r2SCAN run on CuPt3 (space group P4/mmm, no. 123) finished: enthalpy of formation = -0.08 eV per atom
MS-PBEl run on PSi2Ti6 (space group P-62m, no. 189) finished: V/N = 15.4 Å3/atom
GW (G0W0 from r2SCAN) run on CdO4Zn3 (space group Amm2, no. 38) finished: calculated minimum direct band gap = 1.662 eV; vs measured: CdO4Zn3 (alloy, P63mc): band gap = 2.46 eV (film, near-band-edge luminescence)
PBEsol on HSE06 bands + SOC run on NaSe2Y (space group P-3m1, no. 164) finished: one-third of the trace of the hole mobility tensor at room temperature = 32.49 cm2/V·s, basal-plane μp at room temperature = 45.15 cm2/V·s, c-axis hole mobility at room temperature = 7.174 cm2/V·s
PBEsol run on InLuN4Sc2 (space group Pmmm, no. 47) finished: bulk elastic modulus = 197 GPa
SCAN run on CoInMnNi (space group F-43m, no. 216) finished: magnetization M = 1.33 μ_B/atom
HSE06 run on TaPdS2 (space group P-6m2) finished: calculated bandgap energy = 0.00 eV
PBEsol+D3 run on I2OS (space group P21/m, no. 11) finished: calculated bandgap energy = 1.09 eV
PET-OMat-S (machine-learned potential) run on Mg5S2SeTe2 (space group R3m, no. 160) finished: G_Hill = 14.42 GPa, polycrystalline Young's modulus (Hill) = 38.79 GPa, elastic constant C11 = 62.47 GPa, elastic constant C12 = 33.07 GPa, elastic constant C13 = 28.48 GPa, elastic constant C33 = 71.05 GPa
PBEsol run on Ga3IrY2 (space group Cm, no. 8) (remark: without LO-TO splitting) finished: highest phonon wavenumber at q = 0 (without LO–TO splitting) = 224 cm^-1
PBEsol run on F6SrTi (space group Fm-3m, no. 225) finished: V/N = 19.5 Å3/atom
MN15-L run on Cd2HgSeTe2 (space group Cm, no. 8), [001]–[010] shear strain: +2.25% finished: calculated minimum direct band gap = 0.435 eV
r2SCAN+D3(BJ)-ATM run on Ba5MgS6 (space group C2/m, no. 12) finished: enthalpy of formation = -2.28 eV per atom
LDA run on monoclinic GaTe (space group C2/m, no. 12), uniaxial strain ε = +1.5% along [010] finished: calculated minimum direct band gap = 0.744 eV; vs measured: unstrained GaTe (layered, C2/m): band gap = 1.8 eV (0 K)
SevenNet-0 (machine-learned potential) run on HfRu2Ti (space group Fm-3m, no. 225) finished: V/N = 15.9 Å3/atom
r2SCAN run on KO3Ta (space group Pm-3m, no. 221), +1.5% biaxial strain parallel to (110) finished: V/N = 13.0 Å3/atom; vs measured: unstrained KO3Ta (Pm-3m): volume = 12.69 Å³/atom (298 K, diffraction)